Within r2SCAN+D4, LiI (P4/nmm) (remark: without LO-TO splitting) is found to have a highest phonon wavenumber at q = 0 (without LO–TO splitting) of 293 1/cm. Experimentally, LiI (Fm-3m) has a highest zone-centre phonon of 144 cm⁻¹ (film, far-infrared transmission).

La2CuSbS5 (Pnma) was studied in r2SCAN+rVV10 (remark: without LO-TO splitting), where its highest phonon wavenumber at q = 0 (without LO–TO splitting) equals 338 1/cm.

Within r2SCANh, CdGaAlSiAs$_4$ (Pc, no. 7) (remark: without LO-TO splitting) is found to have a highest phonon wavenumber at q = 0 (without LO–TO splitting) of 407 1/cm.

orthorhombic CsReO$_4$ was studied in PBE0 (remark: without LO-TO splitting), where its highest phonon wavenumber at q = 0 (without LO–TO splitting) equals 1031 1/cm.